| crystal | symmetry | system | method | remark | result | lab value |
|---|---|---|---|---|---|---|
| Zr2PdH2 | I4/mmm | - | r²SCAN | - | out-of-plane (c-axis) ρλ product 9.182 10⁻¹⁶ Ω m² | - |
| MoNbTiSi6 | P2 | - | PBEsol | - | E_f -0.64 eV/atom | - |
| AgBaSbSe3 | P2_1/m | - | r²SCAN | - | electron effective mass m* 0.29 m_0 | - |
| InBr | Fm-3m | - | CHGNet 0.3.0 (machine-learned potential) | - | V/N 37.3 Å³ per atom | InBr (Cmcm): volume 32.67 Å³/atom (diffraction) |
| PdIr2Zr | P4/mmm | - | PBEsol | - | electrical resistivity at 300 K 10.5 μΩ-cm | - |
| Ag5InGe | P4/mmm | - | mBEEF | - | density of states N(E) averaged over approximately EF ± 0.2 eV 0.342 states/eV per atom | - |
| ZnWO4 | P2/c | +2% uniaxial strain along [010] | PBEsol | - | V/N 11.0 Å³ per atom | unstrained ZnWO4 (P2/c): volume 11.07 Å³/atom (293 K, diffraction) |
| In2Cu3Sc2 | R-3m | - | MACE-MPA-0 (machine-learned potential) | - | stiffness matrix element C44 17.48 GPa; Voigt-Reuss-Hill Poisson ratio ν_VRH 0.361; longitudinal acoustic velocity (polycrystalline average) 3.827 km/s; transverse wave speed cT in a polycrystalline solid 1.782 km/s; Debye characteristic temperature from elastic data 225.8 K | - |
| PbTi5 | P2/m | - | PBEsol | doubtful: it relaxed to a cell whose proportions differ from the given one's by over 8% | V/N 17.7 Å³ per atom | - |
| RuY2LiO6 | P2_1/c | - | PBEsol | not the ground state | maximum local spin moment 1.893 Bohr magnetons | - |
| Sn7Se5Te2 | R-3m | under +4.5% shear between [11-20] and [0001] | HSE06 | - | calculated energy band gap 0.00 eV | - |
| Zn2HgMgS4 | I-42m | - | r²SCAN | - | calculated minimum vertical band gap 2.063 eV | - |